DFT results

crystal & space group & functional & remark & compression modulus [GPa] & observed \\
\hline
Pt (platinum) & No. 225 & EAM (force field) & - & 281 & bulk modulus = 274.1 GPa (single crystal, 300 K, inelastic X-ray scattering) \\
MnFe & No. 221 & PET-OMat-S (machine-learned potential) & - & 221 & - \\
cubic perovskite YRh$_{3}$B & - & PBEsol & - & 203 & - \\
Co$_{4}$TiAl$_{3}$ & No. 229 & LDA & doubtful & 212 & - \\